Calculations on cubic TiCaO3 with r2SCAN meta-GGA (remark: doubtful) yield a hole mass (harmonic mean over directions) of 1.161 m_e.
With GGA-PBE, we obtain for Zn2CdO3 (P3m1, no. 156) (-2% biaxial strain in the (0001) plane) a strain normal to the (0001) plane of 1.777 %.
Calculations on NbTa2 (P-3m1) with r2SCAN meta-GGA yield a volume of 18.7 Å³ per atom.
Calculations on GdLuO3 (P3m1) with GGA-PBE (remark: without LO-TO splitting) yield a highest zone-center phonon frequency of 497 cm⁻¹.
With MACE-MPA-0 (machine-learned potential), we obtain for cubic TaAgO3 a volume of 12.9 Å³ per atom. Experimentally, TaAgO3 (R3c) has a volume of 12.10 Å³/atom (diffraction).
Calculations on Co3FeNb2 (P6_3/mmc, no. 194) with r2SCAN meta-GGA yield a net magnetic moment of 1.23 μB per atom.
With GGA-PBEsol, we obtain for Ti2SrBaO6 (P4mm, no. 99) (remark: doubtful) a hole mass (harmonic mean over directions) of 1.138 m_e.
Calculations on MoTeO6 (Pmn2_1, no. 31) (+1% biaxial strain in the (010) plane) with rev-vdW-DF2 yield a volume of 12.3 Å³ per atom.
With SevenNet-l3i5 (machine-learned potential), we obtain for YNbO4 (P21) a lowest optical phonon at the zone centre (negative if imaginary) of 79.56 cm⁻¹.
With r2SCAN meta-GGA, we obtain for rutile MgF2 (P4_2/mnm, no. 136) (-3% uniaxial strain along [100]) a calculated smallest direct gap of 8.091 eV. In experiments on unstrained MgF2 (P42/mnm), the band gap is 12.2 eV.
With PET-OMAD-S (machine-learned potential), we obtain for zinc-blende AlAs (F-43m) a formation energy of -0.43 eV per atom. Experimentally, it has a formation enthalpy of -27.8 kcal/mol (298 K).
With r2SCAN meta-GGA, we obtain for SiO2 (Pccn) (+2% biaxial strain in the (100) plane) a mean electron effective mass of 0.52 electron masses. Experiment gives SiO2 (amorphous) an electron mass of 0.5 m_e (film, tunnelling effective mass, thermally grown thin oxide, Fowler-Nordheim tunnelling).
Calculations on Ti4HfN5 (I4/m, no. 87) with PET-OMat-S (machine-learned potential) yield a bulk modulus of 264 GPa.
With GGA-PBEsol, we obtain for B2 RuSi (+2% biaxial strain in the (001) plane) a volume of 12.8 Å³ per atom.
Calculations on wurtzite AlN (on the lattice of GaN) with GGA-PBEsol yield a lowest optical phonon at the zone centre (negative if imaginary) of 233.2 cm⁻¹, a mean electronic relative permittivity of 4.753, a long-wavelength refractive index (mean over directions) of 2.180 and a birefringence (extraordinary less ordinary index) of 0.059. In experiments on unstrained AlN (P63mc), the electronic permittivity is 4.6. In experiments on unstrained AlN (wurtzite, P63mc), the refractive index is 2.2 (300 K).
With MACE-MPA-0 (machine-learned potential), we obtain for ScPO4 (I-4, no. 82) an elastic constant C11 of 38.17 GPa, an elastic constant C12 of -9.93 GPa, an elastic constant C13 of 7.89 GPa, an elastic constant C33 of 35.78 GPa and an elastic constant C44 of -0.17 GPa.
With PW91, we obtain for Pb2Zn2STe3 (Pm) a calculated smallest direct gap of 0.388 eV.
With GGA-PBE, we obtain for TaVO5 (Pmc21) a formation energy of -2.49 eV per atom.
Calculations on PbGe3 (P-4m2, no. 115) with SevenNet-l3i5 (machine-learned potential) yield a formation energy of 0.15 eV per atom.
Calculations on hcp Hf (P63/mmc) (+2% uniaxial strain along [11-20], other dimensions held) with DFT-LDA yield a density of states within about 0.2 eV of the Fermi level of 0.842 states/eV per atom and a mean Fermi velocity of 3.808 10⁵ m/s.
Calculations on MgCa3LiB3N6 (R-3m, no. 166) with GGA-PBEsol (remark: without LO-TO splitting) yield a highest zone-center phonon frequency of 1762 cm⁻¹.
With PBE+D3(BJ), we obtain for MgSrBaTeO6 (F-43m, no. 216) a hole mass (harmonic mean over directions) of 1.129 m_e.
Calculations on VNiLiO4 (Cmcm, no. 63) (+5.4% shear strain between [010] and [100]) with GGA-PBE yield a largest spin moment on one atom of 1.544 μB, an energy relative to the unstrained cell of 4.844 meV/atom and a shear stress of 2.668 GPa.
Calculations on h-BN-type MgO with r2SCAN meta-GGA (remark: without LO-TO splitting) yield a highest zone-center phonon frequency of 550 cm⁻¹. When MgO (rocksalt, Fm-3m) is measured, the highest zone-centre phonon is 396 cm⁻¹ (single crystal, 300 K, infrared spectroscopic ellipsometry).